Calculated properties

Task: estimate the PBEsol result for Co7Ge (space group Pmm2).
Answer: cell volume per atom 11 A^3/atom

Task: estimate the PBEsol result for NiPd2Sn2Co3 (space group P-4m2).
Answer: cell volume per atom 14 A^3/atom

Q: What does rVV10 give for CO2 (space group P42/mnm) (remark: doubtful: two programs disagree under rVV10)?
A: The cell volume per atom is 14 A^3/atom.
Experimentally, CO2 (Pa-3) has a volume of 14.82 Å³/atom (150 K, diffraction).

Q: What does PBEsol give for Mg2BeS2Te (space group Cmc21)?
A: The cell volume per atom is 22 A^3/atom.

Q: What does r2SCAN give for ZnCoAl4O8 (space group F-43m)?
A: The cell volume per atom is 9 A^3/atom.

Task: estimate the LDA result for BiFeCu (space group P4/nmm) (-0.8% strain applied along the [001] axis).
Answer: cell volume per atom 16 A^3/atom

Q: What does r2SCAN give for MnAu4Te4 (space group I-42m)?
A: The cell volume per atom is 28 A^3/atom.

Task: estimate the HSE06 result for Na2CdSiSeS3 (space group Cm).
Answer: cell volume per atom 22 A^3/atom